Computed values

| Crystal | Symmetry | Case | Method | Remark | Result | measured |
|---|---|---|---|---|---|---|
| B₃N₂P | Cm, no. 8 | under uniaxial strain of +2.4% in the [010] direction | PBE | - | calculated minimum direct band gap 1.690 eV | - |
| InGa₃TeSe₃ | P3m1, no. 156 | (0001)-plane biaxial strain: -2.4%, cell clamped out of plane | PET-OMAD-S+D3(BJ) (machine-learned potential) | - | strain energy 10.21 meV atom⁻¹; half-trace of the in-plane stress tensor (compression negative) -2.853 GPa | - |
| Si₃H | P3̄m1, no. 164 | - | GW (G0W0@PBEsol) | - | calculated minimum direct band gap 2.041 eV | - |
| Pt₆GeSi₂ | P6̄2m, no. 189 | -1% isotropic strain within the (0001) plane | PBE | - | cell parameter a 6.601 Å; cell length c 3.627 Å; mass per unit volume 15.76 g/cm3; mean nearest-neighbour (NN) spacing 2.454 Å; minimum first-shell coordination distance d_min of Si 2.378 Å; longest Si–neighbour distance in the first coordination sphere 2.378 Å | - |
| LaFeO₃ | R3̄c, no. 167 | initially R3̄c | PBEsol | - | cell parameter a 5.446 Å; cell length c 13.12 Å; mass per unit volume 7.177 g/cm3; mean nearest-neighbour (NN) spacing 2.038 Å; shortest Fe nearest-neighbor distance 1.933 Å | LaFeO3 (orthorhombic perovskite, Pbnm, Pnma): density 6.705 g/cm³ (powder, XRD Rietveld refinement) |
| GeTe₂ | - | 2D form | PBEsol | doubtful | electronic DOS in a window of about ±0.2 eV centered on the Fermi energy 0.402 states/eV per atom | - |
| PtPd₂NiSi₄ | P4mm, no. 99 | (001)-plane biaxial strain: -3.6%, cell clamped out of plane | PBEsol | - | strain energy 47.90 meV atom⁻¹; half-trace of the in-plane stress tensor (compression negative) -17.18 GPa | - |
| L12 Ni₃Fe | - | - | AM05 | - | total magnetic moment per atom 1.16 Bohr magnetons per atom | saturation moment per atom 1.2 μB (Cu3Au type, 0 K, ordered state) |
| BaSi₂ | P6/mmm, no. 191 | - | PBEsol | - | atomic volume 24.2 Å3/atom | volume 26.87 Å³/atom (diffraction) |
| Ge₂Sc₂Te₅ | P3̄m1, no. 164 | -1% isotropic strain within the (0001) plane | rev-vdW-DF2 | - | atomic volume 28.2 Å3/atom | - |
| GeSiCSn | Cm | +0.5% uniaxial strain along [001] | PBE | - | longest Si–neighbour distance in the first coordination sphere 1.868 Å | - |
| Al₃AsSb₂ | P3m1, no. 156 | - | PBE | - | c13 27.60 GPa; c33 108.8 GPa; c44 27.77 GPa | - |
| Ni₂TaSi | P4mm, no. 99 | - | LDA | - | electronic DOS in a window of about ±0.2 eV centered on the Fermi energy 0.744 states/eV per atom; ⟨vF⟩ 3.536 10⁵ m/s | - |
| InGaNSb | R3m, no. 160 | - | PBE | - | ⟨vF⟩ 5.085 10⁵ m/s | - |
| GeScSb₃Te₇ | P3m1, no. 156 | - | LDA | doubtful: the gap is so narrow that the bands may be inverted | electron effective mass 0.17 mₑ | - |
| WMoSe₄ | - | 2D form, in-plane εxx = εyy = +3% | Stillinger-Weber (force field) | - | minimum optical phonon frequency ω_min at the Γ point (imaginary modes negative) 120.1 1/cm | - |